DFT results

Crystal & Symmetry & System & experiment & Functional & Remark & Atomic volume [Å³ per atom] \\
\hline
Hg$_{2}$SSe & P-4m2, no. 115 & - & - & PBEsol & doubtful & 27.3 \\
tantalum pentoxide & Pmmn, no. 59 & -1% biaxial strain in the (100) plane & unstrained Ta2O5 (Pmmm): volume = 12.73 Å³/atom (diffraction) & PET-MAD-S 1.6 (machine-learned potential) & - & 13.6 \\
Ga$_{3}$AlAs$_{4}$ & P3m1, no. 156 & +1.2% uniaxial strain along [0001] & - & SevenNet-0+D3(BJ) (machine-learned potential) & - & 23.0 \\
HfTi$_{2}$VO$_{8}$ & Cmmm, no. 65 & -0.8% biaxial strain in the (010) plane & - & PET-OMat-S (machine-learned potential) & - & 11.0 \\
tetragonal yttrium phosphate & - & - & volume = 11.94 Å³/atom (diffraction) & PET-OMAD-S (machine-learned potential) & - & 11.9 \\
MoVSe4 & Cmmm & - & - & SevenNet-l3i5 (machine-learned potential) & doubtful: it relaxed to a cell whose proportions differ from the given one's by over 8% & 21.6 \\
rutile TiO2 & P42/mnm & - & volume = 10.41 Å³/atom (diffraction) & TPSS & - & 10.6 \\
PdCuSn$_{8}$ & C222, no. 21 & +2.4% uniaxial strain along [100] & - & MACE-MPA-0 (machine-learned potential) & - & 24.8 \\
MgZn$_{3}$O$_{4}$ & Pm, no. 6 & at 6 GPa & - & PBE & - & 11.8 \\
PbSnSSe & R3m & -0.8% biaxial strain in the (0001) plane & - & PET-MAD-S 1.6 (machine-learned potential) & - & 26.9 \\
α-bismuth niobate & - & - & volume = 13.83 Å³/atom (diffraction) & r2SCAN & - & 14.0 \\
Ti$_{2}$VS$_{4}$Se$_{2}$ & P3m1, no. 156 & -3% biaxial strain in the (0001) plane & - & PBE+D3(BJ) & - & 17.6 \\
SrScSn$_{2}$Si$_{2}$ & Amm2, no. 38 & -0.5% biaxial strain in the (001) plane & - & PET-OMat-S (machine-learned potential) & - & 23.7 \\
Ag$_{3}$Cu$_{4}$Al$_{3}$ & P3m1, no. 156 & +4.5% biaxial strain in the (0001) plane & - & PBEsol & - & 14.9 \\
Cd3SeTe2 & Imm2 & +1.5% biaxial strain in the (001) plane & - & PET-OMat-S+D3(BJ) (machine-learned potential) & - & 32.8 \\
InGa3O6 & Cm & -2% biaxial strain in the (010) plane & - & PBE & - & 11.6 \\
NbCo & Pm-3m & - & - & PBEsol & - & 14.1 \\
cubic perovskite strontium stannate & - & - & SrSnO3 (Pnma): volume = 13.13 Å³/atom (diffraction) & AM05 & - & 13.5 \\
cubic lanthanum aluminate & - & +2% uniaxial strain along [110] & unstrained LaAlO3 (Pm-3m): volume = 11.08 Å³/atom (diffraction) & PBEsol & - & 10.8 \\
TiZrGe$_{2}$O$_{8}$ & I-4m2, no. 119 & - & - & PBE & - & 11.5 \\
alpha-silicon nitride & P31c, no. 159 & -1.5% biaxial strain in the (0001) plane & unstrained Si3N4 (P31c): volume = 10.49 Å³/atom (diffraction) & PET-OMAD-S (machine-learned potential) & - & 10.3 \\
HfPtSi & F-43m, no. 216 & - & HfPtSi (Pnma): volume = 15.91 Å³/atom (diffraction) & r2SCAN & - & 18.7 \\
Ta3SnTe6 & P63/mcm & - & - & PBE & - & 29.8 \\
antifluorite Rb2S & Fm-3m & - & volume = 37.31 Å³/atom (diffraction) & r2SCAN & - & 39.2 \\
rock-salt titanium carbide & - & at 2 GPa & TiC (Fm-3m) at ambient pressure: volume = 10.13 Å³/atom (diffraction) & LDA & - & 9.6 \\
PdNiGe2 & Pmn21 & +1.2% uniaxial strain along [010] & - & PET-OMat-S (machine-learned potential) & - & 15.2 \\
TiRuO$_{4}$ & P2$_{1}$/c, no. 14 & - & - & MACE-MPA-0 (machine-learned potential) & - & 10.0 \\
YSc & P-6m2 & +2.4% biaxial strain in the (0001) plane & - & PBEsol & - & 28.3 \\
Hg$_{2}$PCl & R3m, no. 160 & - & - & MACE-MPA-0 (machine-learned potential) & - & 29.3 \\
LiBaAs & P-6m2 & - & - & MS2 & - & 27.0 \\
HfSn$_{2}$O$_{6}$ & I4/mmm, no. 139 & - & - & LDA & - & 10.8 \\
Cs$_{2}$BrCl & P4/mmm, no. 123 & - & - & PBE & - & 39.9 \\